DFT results

formula; symmetry; case; functional; remark; result; measured
rhombohedral GaBP2; R3m; (11-20) facet, slab thickness = 5.3 Å; DFT-PBEsol; -; γ_surf 0.9 J/m²; -
orthorhombic palladium nickel silicide (PdNiSi2); Pmn21; (0 1 0) facet, slab thickness = 10.7 Å; DFT (LDA); -; E_vac − E_F 4.9 eV; -
cubic Ni-In compound NiIn2; Fm-3m; -; optB88-vdW; -; DOS near E_F (about ±0.4 eV) 0.464 states/eV per atom; -
monoclinic hafnium dioxide; P21/c; (0 1 0) facet, slab thickness = 10.3 Å; RPBE; -; CBM depth below vacuum 1.1 eV; HfO2 (phase not stated): electron affinity 2.7 eV
rhombohedral cadmium zinc indium oxide (CdZn2In2O6); R3m; neutral Zn_In (5-fold site), 44-atom cell, chemical potentials of the pure elements; DFT-r2SCAN; -; formation enthalpy 1.2 eV; -
TiSn2Se6; C2/m; sheet, 2 layers; PBE+D3(BJ); -; DOS near E_F (about ±0.2 eV) 0.241 states/eV per atom; -
tetragonal strontium calcium tantalum oxide (Sr2CaTa3O9); P4/mmm; -; DFT-PBEsol; -; "lattice parameter a 4.005 Å; lattice constant c 12.06 Å"; -
Cd2SeTe; P3m1; neutral Te vacancy, 36-atom cell, from the pure elements; DFT (LDA); -; formation enthalpy 2.1 eV; -
Mo2GaC MAX phase; P63/mmc; neutral Mo-on-Ga antisite, 32-atom cell; DFT (LDA); -; DOS near E_F (about ±0.4 eV) 0.635 states/eV per atom; -
trigonal zirconium titanium nitride (ZrTi5N6); P-3m1; neutral v_Ti (site 1 of 3), 48-atom cell, chemical potentials of the pure elements; DFT (LDA); doubtful: it includes the strain energy of another functional's geometry; formation enthalpy 4.5 eV; -
KBiS2; R-3m; neutral Ar interstitial, 28-atom cell; r2SCAN+rVV10; -; "calculated widest band gap in the vicinity of the Fermi level 1.818 eV; calculated energy gap between occupied and unoccupied states 1.818 eV"; undoped KBiS2 (R-3m): band gap 1.55 eV (powder, diffuse reflectance)
orthorhombic thorium titanium boride (ThTiB4); Cmmm; La_Th, 1-in-4 replacement; DFT-r2SCAN; -; "lattice parameter a 7.604 Å; b lattice parameter 9.735 Å; lattice constant c 3.726 Å; average of the 18 shortest interatomic distances from the doping site 2.937 Å; change in cell volume per atom 0.560 %"; -
B3N2P; P3m1; S substituting for P, 1 in 4; DFT (LDA); -; DOS near E_F (about ±0.4 eV) 0.087 states/eV per atom; -
Ge3N4; I-43d; neutral Ge vacancy, 28-atom cell; revPBE+D3(BJ); -; "total spin moment per cell 4 μB; largest single-site spin moment (m_max) 0.514 μB"; -
antifluorite potassium bromoplatinate; -; (1 1 1) facet, slab thickness = 12.2 Å; DFT-PBE; -; γ_surf 0.1 J/m²; -
monoclinic In3PAsSb; Cm; -; PET-OMAD-S (machine-learned potential); -; bulk modulus B_0 52 GPa; -
hexagonal Mn-Sn compound Mn3Sn; P63/mmc; -; DFT-PBE; -; total magnetic moment per atom 1.3 Bohr magnetons per atom; -
RbCuTe; P4/nmm; Co substituting for Cu, under +1% of biaxial strain in the (001) plane, 1 in 8; DFT-PBE; doubtful: the moment doesn't fit the electron count, so bands are partly filled on this k-mesh; "total spin moment per cell 2.112 μB; largest single-site spin moment (m_max) 1.744 μB"; -
wurtzite AlP; P63mc; (10-10) surface, 13.5 Å film; PET-OMat-S (machine-learned potential); -; γ_surf 0.8 J/m²; -
tetragonal cobalt nickel silicide (CoNiSi4); P4/mmm; Ag_Ni, 1-in-4 replacement; RPBE; doubtful: it includes the strain energy of another functional's geometry; ΔE_sub 3.2 eV; -
monoclinic scandium aluminum gallium nitride (ScAlGaN3); C2/c; (0 1 0) facet, slab thickness = 13.9 Å; DFT-PBE; -; CBM depth below vacuum 2.7 eV; -
Ga6TeSe5; -; neutral v_Se (site 3 of 3) in a sheet, simulation box of 36 atoms; AM05; -; "calculated widest band gap in the vicinity of the Fermi level 0.867 eV; calculated energy gap between occupied and unoccupied states 0.867 eV"; -
triclinic hafnium titanium zirconium oxide (HfTiZr2O8); P1; -; PET-MAD-S 1.6 (machine-learned potential); -; mixing enthalpy with respect to Pc HfZrO4 and Pc TiZrO4 13.25 meV per atom; -
monoclinic yttrium scandium indium nitride (YSc2In2N5); C2/m; -; SevenNet-l3i5+D3(BJ) (machine-learned potential); -; enthalpy of formation -1.1 eV/atom; -
trigonal LiCrPBr; P3m1; -; DFT-HSE06; -; "calculated widest band gap in the vicinity of the Fermi level 1.231 eV; calculated energy gap between occupied and unoccupied states 1.231 eV; largest single-site spin moment (m_max) 3.267 μB"; -
3R-MoSSe; R3m; atomically thin sheet, N = 4 layers; PBE+D3(BJ); -; energy of cleavage 0.7 J/m²; -
hexagonal Ca3Hg3AsP2; P-6; -; PET-OMAD-S (machine-learned potential); -; cell volume per atom 22 Å³ per atom; -
monoclinic Sb3Al2GaP2As4; Cm; -; MACE-MPA-0 (machine-learned potential); -; "modulus of rigidity (Hill average) 20.90 GPa; VRH-averaged elastic modulus E 55.38 GPa; frequency of the highest optical mode at Γ in the computed cell 349.1 1/cm; mixing enthalpy with respect to Cm Sb3Ga3P2As4 and Cm Sb3Al3P2As4 3.501 meV per atom; Hill-averaged Poisson ratio 0.325; longitudinal sound velocity v_l (polycrystalline) 4.101 km s⁻¹"; -
tungsten disilicide (WSi2); -; (001)-oriented film, approx. thickness 12 Å, As instead of the outermost Si; DFT-PBEsol; -; E_vac − E_F 4.9 eV; -
hcp Ag; P63/mmc; -; PET-OMAD-S (machine-learned potential); -; cell volume per atom 17 Å³ per atom; volume 17.81 Å³/atom (diffraction)
In3GaSe4; Cm; sheet, 2 layers; PBEsol+D3; doubtful; ionisation energy 5.7 eV; -
tetragonal Li3Cl2I; I4/mmm; (1 0 0) facet, slab thickness = 9.7 Å; DFT-PBEsol; doubtful: the cell's symmetry or starting geometry may have kept it from a lower structure; "mean nearest-neighbour (NN) spacing 2.528 Å; separation of the film's two opposite outermost atomic planes 8.340 Å; shortest interatomic distance d_min 2.395 Å"; -